Compound, Space group, Functional, Result, experiment
Sr2CrWO6, I4/mmm, r2SCAN+U shifted to the HSE06 gap, RI at 589 nm (polarization ⊥ c) 2.44; index of refraction for c-polarized light (589 nm) 2.51, -
Sr2NiCu3Si2, P3m1, r2SCAN meta-GGA, real dielectric function ε1(633 nm) -3.8; dielectric loss factor ε″ at 633 nm wavelength 9.4, -
Rb2PtNp3O12, R-3m, r2SCAN meta-GGA, saturation magnetic polarisation Js 0.037 T, -
C15H13ClN2O2, P-1, r2SCAN+rVV10 shifted to the HSE06 gap, photon energy hν at the 1 per micron onset of direct absorption 3.51 eV; theoretical optical absorption onset relative to Eg 0.05 eV; photon energy hν at the 10 per micron onset of direct absorption 3.52 eV; α_dir(589 nm) 0.00 per μm; photovoltaic efficiency limit of a 0.5 μm film from direct optical transitions 1.2 %, -
half-Heusler NbCoSb, -, r2SCAN meta-GGA, Nb-projected spin moment magnitude from a calculation with spin-orbit coupling 0.29 Bohr magnetons; Co-projected spin moment magnitude from a calculation with spin-orbit coupling 0.61 Bohr magnetons; total spin magnetic moment with spin-orbit coupling 0.98 μB per formula unit, -
EuRhAl4Si2, P4/mmm, r2SCAN meta-GGA, cell volume per atom 17.9 A^3/atom, "volume 18.07 Å³/atom (295 K, diffraction)"
Cs3Y2BiSe6, C2/m, HSE06 hybrid DFT, theoretical energy band gap 2.99 eV, -
Cs2RbZnF6, Fm-3m, r2SCAN meta-GGA, average net Bader charge per Cs atom 0.92 e; average net Bader charge per Rb atom 0.91 e; average net Bader charge per Zn atom 1.70 e; average net Bader charge per F atom -0.74 e, -
LiMn2Cr3O8, R3m, r2SCAN+U, E_f -2.28 eV per atom, -
Ra2MgNpO6, Fm-3m, r2SCAN shifted to the HSE06 gap, n∞ 2.03; electronic dielectric constant 4.12; n(589 nm) 2.08; Abbe's number 31; photon energy hν at the 1 per micron onset of direct absorption 4.53 eV; theoretical optical absorption onset relative to Eg 0.55 eV, -
CsRb2TaPo4, I-42m, HSE06 hybrid DFT, theoretical direct band gap 1.70 eV; theoretical SOC-corrected band gap 1.23 eV; theoretical minimum direct band gap with spin-orbit coupling 1.23 eV, -
Y2IrGa6, C2/m, r2SCAN meta-GGA, Vzz(Y) -4.00 ×10²¹ V/m²; EFG asymmetry parameter η at the Y site 0.44, -
NiCoTe6, R-3, r2SCAN meta-GGA, DOS at EF with SOC 0.61 per eV per atom, -
CsHPO3F, P-1, r2SCAN meta-GGA, electron effective mass along a direction 9° from [011] 0.48 m0; mn* at 6° to the bc-plane normal 0.49 m0; electron effective mass at 17° from the b axis 0.53 m0, -
YMnCrO6, P-31c, r2SCAN+U, elastic shear modulus 65.7 GPa; E 175 GPa; negative ratio of transverse to axial strain 0.33; volumetric mass density 4.79 g/cm^3; K 168 GPa; AU 1.6, -
TlZnInSe3, P21/m, r2SCAN+rVV10, occupied In 5s band centre relative to the VBM -5.71 eV; electron occupation of the 5p subshell per indium atom 1.6; electron occupation of the 4p subshell per selenium atom 4.7; occupied Se 4p band centre relative to the VBM -2.27 eV, -
RhIrSe6, P-1, r2SCAN meta-GGA, color coordinate L* 75; CIE a* 0.00; color parameter b* 1; colour coordinate C* (CIELAB) 1, -
NH4NiPO4·6H2O, Pmn21, HSE06 hybrid DFT, theoretical energy band gap 6.19 eV, -
GaF3, Fd-3m, r2SCAN meta-GGA, hydrostatic pressure coefficient of the energy gap 118 meV/GPa; theoretical ∂Eg/∂(ln V) -8.29 eV; theoretical change in the smallest direct energy gap per unit volumetric strain -7.67 eV; K 70.2 GPa, "GaF3 (R-3c): bulk modulus 28 GPa (powder, angle-dispersive X-ray diffraction up to 10 GPa)"
Cs5HgBi2, C2/c, r2SCAN+rVV10, distance to the convex hull 48 meV atom⁻¹; E_coh 1.68 eV per atom; volumetric mass density 5.08 g/cm^3; DFT+SOC formation energy -0.477 eV per atom, -
Sr2P3, Pnna, r2SCAN meta-GGA, real dielectric function ε1(633 nm) 6.9; dielectric loss factor ε″ at 633 nm wavelength 6.9, -
AgAu2Zn, Immm, r2SCAN meta-GGA, DOS at EF with SOC 0.30 per eV per atom, -
Eu2GeSe4, P21, r2SCAN+rVV10, elastic tensor component C11 66.4 GPa; elastic tensor component C12 21.2 GPa; elastic tensor component C13 24.7 GPa; elastic tensor component C22 59.1 GPa; elastic tensor component C23 19.6 GPa; elastic tensor component C33 71.1 GPa, -
SrAgPuS3, Cmcm, r2SCAN shifted to the HSE06 gap, theoretical optical absorption onset relative to Eg 0.43 eV; photon energy hν at the 10 per micron onset of direct absorption 3.78 eV; α_dir(589 nm) 0.53 per μm; photovoltaic efficiency limit of a 0.5 μm film from direct optical transitions 14.8 %, -